Computed values

| Crystal | Space group | Case | Functional | Remark | Result | experiment |
|---|---|---|---|---|---|---|
| MgZn7S4Se4 | P3m1 | - | PBEsol | - | E_form -0.8 eV atom⁻¹ | - |
| Ta₃MoW₄ | Cmmm | - | HISS+SOC | - | calculated energy band gap 0.0 eV | - |
| In4PAsBi2 | P-42m | - | r2SCAN | - | G_Hill 21.41 GPa; polycrystalline Young's modulus (Hill) 55.69 GPa; elastic tensor component C11 66.07 GPa; elastic tensor component C12 37.10 GPa; elastic tensor component C13 36.37 GPa; elastic tensor component C33 67.27 GPa | - |
| Ba2ZrPbO6 | I4/m | - | LDA | - | static k value 29 | - |
| CaZnOS | P6₃mc | - | r2SCAN | - | lattice parameter a 3.750 Å; lattice parameter c 11.33 Å; crystallographic density Dx 3.694 g/cc; mean nearest-neighbour distance 2.106 Å; minimum distance from O to its nearest neighbors 1.897 Å; longest O–neighbour distance in the first coordination sphere 1.897 Å | a = 3.757, c = 11.404 Å, density 3.66 g/cm³ (hexagonal, calculated from lattice parameters) |
| YVO₄ | P4/nbm | - | r2SCAN | - | total energy with respect to the I41/amd structure 76.99 meV/atom | - |
| FeB-type TiSi | Pnma | +0.5% biaxial strain in the (001) plane | MGGAC | - | electronic DOS in a window of about ±0.2 eV centered on the Fermi energy 0.261 states/eV per atom | - |
| CdInAsS | R3m | - | r2SCAN | - | effective mass of electrons 0.06 m0 | - |
| HfSn₃SSe₇ | P3m1 | - | HISS | - | calculated minimum direct band gap 1.901 eV | - |
| BrF₃ | Cmc2₁ | - | MACE-MPA-0+D3(BJ) (machine-learned potential) | doubtful: it relaxed to a cell whose proportions differ from the given one's by over 8% | frequency of the lowest Γ-point optical mode (negative values denote imaginary frequencies) 19.12 cm^-1 | - |
| Cd₃Zn₂Se₂Te₃ | R3m | - | PBEsol | - | bulk modulus 47 GPa | - |
| Zn₂BC₂ | I4/mmm | - | PBEsol | - | E_form 0.7 eV atom⁻¹ | - |